formula & space group & system & lab value & theory & remark & result \\
\hline
ordered CdSn$_{0.5}$Ge$_{0.5}$O$_3$ & R3 & - & - & PBE & - & volume 11.9 Å³/atom \\
NiFeO$_2$ & Fd$\bar{3}$m & - & - & r2SCAN & not the ground state; doubtful: it includes the strain energy of another functional's geometry & energy of formation -1.15 eV/atom \\
RbFeAs3O9 & P-6c2 & - & - & PBE+U & - & energy of formation -1.75 eV/atom \\
cubic strontium difluoride & Fm$\bar{3}$m & - & highest zone-centre phonon = 383 cm⁻¹ (fluorite, 300 K) & r2SCAN+D3(BJ)-ATM & without LO-TO splitting & top optical phonon 294 cm-1 \\
WHfCSi & R3m & under uniaxial strain of +2% in the [1$\bar{1}$00] direction & - & PBEsol & - & mean transverse strain -0.652 % \\
B$_4$Al$_2$Sb$_2$PN$_3$ & Pm & - & - & MACE-MPA-0 (machine-learned potential) & - & shear modulus (Hill average) 24.33 GPa; Young's modulus (Hill average) 62.36 GPa \\
1T-nickel ditelluride & P$\bar{3}$m1 & under uniaxial strain of -3% in the [0001] direction & unstrained NiTe2 (P-3m1): band gap = 0 eV (a metal, no gap) & LDA & - & calculated band gap 0.00 eV \\
ordered In$_{0.5}$GaAl$_{0.5}$O$_3$ & Cm & biaxially strained by +0.5% in the (001) plane & - & PBEsol & - & calculated smallest direct gap 2.367 eV \\
Mn$_2$PCl & Cm & - & - & HSE06 & - & net moment 0.00 μB/atom \\
TiSi$_2$O$_6$ & C222 & at 12 GPa & - & PBE & - & density 2.543 g/cm³; mean distance to the nearest neighbour 1.625 Å \\
PbSnTe2 & R-3m & - & Pb0.5Sn0.5Te (alloy, cubic rocksalt, Fm-3m): highest zone-centre phonon = 29.04 cm⁻¹ (5 K, inelastic neutron scattering) & PBEsol & without LO-TO splitting & top optical phonon 110 cm-1 \\
ordered CsIn$_{0.5}$Al$_{0.5}$H$_3$ & Fm$\bar{3}$m & - & - & PBEsol & - & calculated smallest direct gap 1.097 eV \\
CoMnZrSc & P4mm & - & - & PBEsol & - & density of states within about 0.2 eV of the Fermi level 0.815 states/eV per atom; mean Fermi velocity 2.673 10⁵ m/s; spin polarisation near the Fermi level -56.26 %; largest spin moment on one atom 1.071 μB \\
GaNaK$_2$P$_2$ & Ibam & under uniaxial strain of +3% in the [010] direction & - & GLLB-SC & doubtful & hole mass (harmonic mean over directions) 0.858 m_e \\
RbTlO & P4/nmm & - & - & SevenNet-l3i5+D3(BJ) (machine-learned potential) & - & volume 31.9 Å³/atom \\
KHfAsCl2 & P-6m2 & - & - & LDA & - & calculated band gap 0.65 eV \\
GaNaCs$_2$Cl$_6$ & P4/mmm & - & - & PET-OMat-S (machine-learned potential) & - & energy of formation -1.72 eV/atom \\
6H-carborundum & P6$_3$mc & P63mc configuration 2 prior to optimization & formation enthalpy = -63.5 kJ/mol (6H) & PBE+D3(BJ) & doubtful: it includes the strain energy of another functional's geometry & energy of formation -0.29 eV/atom \\
PtHfS$_2$Se$_2$ & Pm & [010], [100] shear strain component = +2.25% & - & PBE & - & mean electron mass 0.50 m_e \\
YGaN$_2$ & Pmc2$_1$ & - & - & PBE & - & mean electron mass 0.24 m_e \\
CdZnSe2 & P3m1 & - & CdZnSe2 (alloy, F-43m): band gap = 2.1 eV (experimental value quoted from Adachi's 2009 compilation) & PBEsol & - & calculated band gap 0.63 eV \\
germanium & - & - & volume = 22.64 Å³/atom (298 K, diffraction) & LDA & - & volume 22.3 Å³/atom \\
Mg2CdCo3O6 & P3m1 & - & - & PBE & - & density 5.890 g/cm³; mean distance to the nearest neighbour 2.142 Å; lattice constant a 3.042 Å; lattice constant c 15.26 Å; mean distance from the Co site to its 6 nearest neighbours 2.147 Å \\
FeZr$_6$Te$_2$ & P$\bar{6}$2m & biaxially strained by -3% in the (0001) plane & unstrained FeZr6Te2 (P-62m): a = 7.752, c = 3.626 Å (single crystal, single-crystal diffraction) & PBE & - & lattice constant a 7.599 Å; lattice constant c 3.715 Å; density 7.673 g/cm³; mean distance to the nearest neighbour 2.799 Å; shortest distance from Fe to its first shell of neighbours 2.597 Å; longest distance from Fe to its first shell of neighbours 2.597 Å \\
SnTiCa$_2$O$_6$ & Pmm2 & - & - & PBE & - & volume 13.1 Å³/atom \\
WNbTe4 & - & two-dimensional (2D) nanosheet & - & LDA & - & work function 5.09 eV \\
PbGaTe & R$\bar{3}$m & biaxially strained by -0.5% in the (0001) plane & - & rev-vdW-DF2 & - & lattice constant a 3.942 Å; lattice constant c 42.81 Å; density 6.996 g/cm³; mean distance to the nearest neighbour 2.735 Å; shortest distance from Ga to its first shell of neighbours 2.665 Å; longest distance from Ga to its first shell of neighbours 2.873 Å \\
CrThSe$_3$ & Cmcm & - & - & HSE06 & - & net moment 0.79 μB/atom \\
AlCuAg$_2$ & C2/c & - & - & TPSS & - & density of states within about 0.4 eV of the Fermi level 0.271 states/eV per atom \\
diaboleite (H$_4$Pb$_2$CuO$_4$Cl$_2$) & - & biaxially strained by +2% in the (001) plane & unstrained H4Pb2CuO4Cl2 (diaboleite, P4mm): a = 5.87, c = 5.494 Å, density = 5.42 g/cm³ (single crystal, microbalance) & PBEsol & - & lattice constant a 5.939 Å; lattice constant c 5.384 Å; density 5.393 g/cm³; mean distance to the nearest neighbour 1.508 Å; shortest distance from Cl to its first shell of neighbours 2.273 Å; longest distance from Cl to its first shell of neighbours 2.510 Å \\
Hf$_3$PbSr$_2$O$_9$ & P4/mmm & [100], [001] shear strain component = +1.2% & - & MACE-MPA-0 (machine-learned potential) & - & energy relative to the unstrained cell 0.496 meV/atom; shear stress 0.933 GPa \\
nantokite (copper monochloride) & - & under uniaxial strain of +4.5% in the [110] direction & unstrained CuCl (zincblende, F-43m): band gap = 3.43 eV (4.2 K, direct) & r2SCAN & - & calculated smallest direct gap 0.892 eV \\